We ran r2SCAN+D4 on K2NiF4-type Ca2SiO4 and found that its static permittivity is 14.5. When ScIn2AlN4 [C2/m, monoclinic] is calculated with GGA-PBEsol, the static permittivity is 41.4. When Be2C3 [Pnnm, orthorhombic] ([010] axis strained by +3.6%, remaining dimensions unchanged) is calculated with r²SCAN, the static permittivity is 14.3. When Cs2Li4Br3Cl3 [I222, orthorhombic] is calculated with GGA-PBEsol, the static permittivity is 6.1. We ran GGA-PBEsol on Mg4CdTe5 [I-4m2] and found that its static permittivity is 8.5. When AcCuOTe [P4/nmm, tetragonal] is calculated with GGA-PBEsol (remark: doubtful), the static permittivity is 18.1. We ran r²SCAN on Al2Se5 [I4/m, tetragonal] ([100] axis strained by +2%, remaining dimensions unchanged) and found that its static permittivity is 24.9. When chalcopyrite MgSiP2 is calculated with GGA-PBEsol (remark: doubtful), the static permittivity is 11.4. We ran r²SCAN on ZrGe2O6 [P-31m, trigonal] ([11-20]–[0001] shear strain: +2.25%) and found that its static permittivity is 20.9. We ran GGA-PBEsol on LiCuSc2Se4 [I-42m] (+5.4% shear strain between [100] and [001]) and found that its static permittivity is 9.8. We ran r²SCAN on CdHgZn2S4 [I-42m] and found that its static permittivity is 11.2. When delafossite YCuO2 [R-3m, rhombohedral] (+1% axial strain in the [11-20] direction) is calculated with GGA-PBEsol, the static permittivity is 11.2. Experiment gives SrIn2O4 (Pnma) a static permittivity of 12.3 (polycrystal, 96.5% dense, microwave dielectric measurement). We ran GGA-PBEsol on SrIn2O4 [C2, monoclinic] and found that its static permittivity is 11.9. When K2Ba2BiSb [P-4m2, tetragonal] is calculated with r²SCAN, the static permittivity is 9.2. We ran GGA-PBEsol on CdAl2SeTe3 [P1] (+3% uniaxial strain along [010]) and found that its static permittivity is 10.6. We ran r²SCAN on Li2SrSnSe4 [I-42m] and found that its static permittivity is 10.8. When Ca3CdO4 [Cmmm] is calculated with r²SCAN, the static permittivity is 14.7. We ran r²SCAN on CsKWO2F4 [Cm] (+1.5% biaxial strain in the (001) plane) and found that its static permittivity is 9.4. When Mg3BeSe4 [P-43m, cubic] is calculated with SOGGA, the static permittivity is 7.8. When Zn6HfO8 [Fm-3m] is calculated with GGA-PBEsol (remark: doubtful), the static permittivity is 27.4. We ran GGA-PBEsol on Y2SiMoO8 [I-4, tetragonal] (biaxial ε∥ = +1.2%, (001) plane) and found that its static permittivity is 17.0. We ran r²SCAN on Li3Tl2Br5 [C2/m, monoclinic] (+1% biaxial strain in (001), no Poisson relaxation) and found that its static permittivity is 17.4. We ran r²SCAN on Na3LiH4Se4 [P1, triclinic] and found that its static permittivity is 4.9. We ran GGA-PBEsol on Mg2GeO4 [Fd-3m, cubic] (biaxial ε∥ = -2%, (001) plane) and found that its static permittivity is 8.3. When Cs2TiF4Cl2 [C2/m, monoclinic] (biaxial ε∥ = +0.8%, (001) plane) is calculated with GGA-PBEsol, the static permittivity is 6.2. When Ga3Al3B2P8 [R3m, rhombohedral] is calculated with GGA-PBEsol (remark: doubtful), the static permittivity is 11.4. We ran r²SCAN on BeZn3S2Se2 [Cmm2, orthorhombic] (+1% biaxial strain in (001), no Poisson relaxation) and found that its static permittivity is 9.0. We ran r²SCAN on Li3BrICl [Cc] and found that its static permittivity is 4.9. When Cd2GeO4 [C2/m, monoclinic] is calculated with GGA-PBEsol (remark: doubtful: two programs disagree under PBEsol), the static permittivity is 21.3. When BaSrCdTeO6 [Cm, monoclinic] is calculated with r²SCAN, the static permittivity is 20.5. When Ba2YAuO6 [Fm-3m, cubic] is calculated with r²SCAN, the static permittivity is 18.6. We ran r²SCAN on Ba2AlNbO6 [Fm-3m, cubic] ([111] axis strained by +2.4%, remaining dimensions unchanged) and found that its static permittivity is 35.8.